First-principles data

rVV10 gives FePbO3 (space group R-3) (remark: doubtful) a volume of 15 Å³/atom. r2SCAN gives La₂Cu₂O₅ (space group C2/m) a volume of 14 Å³/atom. As measured, La2Cu2O5 (Pbam) has a volume of 12.44 Å³/atom (10 K, diffraction). PET-OMat-S+D3(BJ) (machine-learned potential) gives Cu3AgZn2Si2S8 (space group P1) a volume of 18 Å³/atom. SevenNet-0 (machine-learned potential) predicts that NbCuTe₂ (space group P2₁/m) has a volume of 23 Å³/atom. r2SCAN predicts that Cu₂ZnGeS₄ (space group Fmm2) has a volume of 19 Å³/atom. r2SCAN predicts that InGa2P3 (space group C2/m) has a volume of 22 Å³/atom. MACE-MPA-0 (machine-learned potential) predicts that YPd₅Al₂ (space group I4/mmm) has a volume of 16 Å³/atom. SevenNet-l3i5+D3(BJ) (machine-learned potential) gives InSbS (space group Cm) a volume of 27 Å³/atom. MACE-MPA-0 (machine-learned potential) gives Ni₂AgAl₃ (space group P4/mmm) a volume of 13 Å³/atom. WC gives ordered Cd₀.₇₅Hg₀.₂₅Se₀.₇₅S₀.₂₅ (space group Amm2) a volume of 27 Å³/atom. SevenNet-0 (machine-learned potential) gives K2HOCl (space group P21/m) a volume of 22 Å³/atom. PBEsol+D3 gives ordered Mg₀.₂₅Hg₀.₇₅S₀.₂₅Te₀.₇₅ (space group Amm2) a volume of 31 Å³/atom. r2SCAN gives LaCoPdP₂ (space group P4/nmm) a volume of 16 Å³/atom. PBEsol gives KReCl4F2 (space group I4/mmm) a volume of 33 Å³/atom. GAM predicts that ordered In₀.₂₅Al₀.₂₅Ga₀.₅P₀.₇₅Sb₀.₂₅ (space group Pm) has a volume of 24 Å³/atom. MACE-MPA-0 (machine-learned potential) gives Ta₂VO₆ (space group Cm) a volume of 12 Å³/atom. In the lab, Ta2VO6 (P42/mnm) shows a volume of 11.05 Å³/atom (diffraction).